CaFe<sub>2</sub>As<sub>2</sub> (I4/mmm) / r²SCAN / relative mass increase Δm/m<sub>0</sub> for the first S uptake step: 2.7 %
YAlO<sub>3</sub> (Pnma) / a learned potential, quasi-harmonic to first order, on a structure that the potential relaxed and DFT didn't / thermal expansion coefficient along the c axis at 300 K from a machine-learned potential: 8.9 ppm/°C [experiment: linear thermal expansion coefficient = 9 10⁻⁶/K (perovskite, single crystal)]
EuIr2Al2 (P4/nmm), element: Eu / r²SCAN, calibrated / isomer shift of ¹⁵¹Eu: -6.00 mm/s
DyCoGa5 (P4/mmm) / r²SCAN / elastic shear modulus: 63 GPa / E: 156 GPa
Sr<sub>3</sub>SiO<sub>5</sub> (P4/ncc), no spin / r²SCAN+rVV10 / V/N: 14.2 Å^3/atom [experiment: Sr3SiO5 (P4/ncc): volume = 14.45 Å³/atom (diffraction)]
Cd2Sn2As3N (C2) / r²SCAN / bulk modulus: 66 GPa
TeSe (P1) / diffusion Monte Carlo on cohesion (with LDA's fixed nodes, against r²SCAN+rVV10) / DMC correction to the cohesive energy: -0.13 eV atom⁻¹
BaAl3Si (I4mm), (112) surface / r²SCAN / surface energy γ: 0.66 J m⁻²
ZnBeSi<sub>2</sub>N<sub>4</sub> (Pc), (001) surface plane / r²SCAN / surface energy γ: 2.31 J m⁻²
Y<sub>2</sub>WO<sub>6</sub> (P4<sub>2</sub>/mnm) / HSE / theoretical energy band gap: 4.11 eV
SrNi<sub>2</sub>GeAs (I4mm), (001) surface plane, no spin / GGA-PBEsol / surface energy γ: 1.06 J m⁻²
C15 CaAl2 (Fd-3m), (210) surface / r²SCAN / surface energy γ: 1.08 J m⁻²
wurtzite InN (P63mc) / r²SCAN / formation energy: -0.10 eV atom⁻¹ [experiment: formation enthalpy = -17 kJ/mol, or -0.0881 eV/atom]
C<sub>6</sub>N<sub>4</sub> (P2<sub>1</sub>/c), (11-2) surface plane / r²SCAN+D4 / surface energy γ: 0.14 J m⁻²
Ge(TeO<sub>3</sub>)<sub>2</sub> (P2<sub>1</sub>/c) / r²SCAN / density ρ: 5.10 g/cm³ / energy above the lowest-energy combination of other phases: -13 meV atom⁻¹ / cohesive energy: 4.15 eV atom⁻¹
Ca<sub>5</sub>Zn<sub>3</sub> (I4/mcm) / r²SCAN / bulk modulus: 29 GPa